ZrPtS4 in C2/m | GW (G0W0@r2SCAN) | calculated bandgap energy 1.98 eV
ZrS2 (zirconium(IV) sulfide) in No. 186, under biaxial strain of +1% in the (0001) plane, other dimensions fixed | DSH | calculated bandgap energy 2.17 eV; vs experimental value: unstrained ZrS2 (P-3m1): band gap = 1.7 eV
Lu3YO6 in R-3 | HSE06 | calculated bandgap energy 5.47 eV
SnAg4Sb in No. 99 | HSE06 | calculated bandgap energy 0.00 eV
CdCu2Sr2Ge3 in No. 38 | HSE06 | calculated bandgap energy 0.00 eV
Ga3PO7 in No. 160 | r2SCAN | calculated bandgap energy 4.14 eV
AuCs4H3 in No. 69 | LDA | calculated bandgap energy 1.36 eV
NaClF6 in R-3 | HSE06 | calculated bandgap energy 4.16 eV
stannite CZGSe in No. 121, uniaxial strain ε = +1% along [110] | PBEsol | calculated bandgap energy 0.00 eV; vs experimental value: unstrained Cu2ZnGeSe4 (I-4): band gap = 1.38 eV (powder, diffuse reflectance)
Mn2C in No. 58, uniaxially strained by +1.6% along [010], zero transverse strain | PBEsol+DMFT | calculated bandgap energy 0.00 eV
PtFe3 in No. 10 | AM05 | calculated bandgap energy 0.00 eV
AuHf3N in No. 221 | rVV10 | calculated bandgap energy 0.00 eV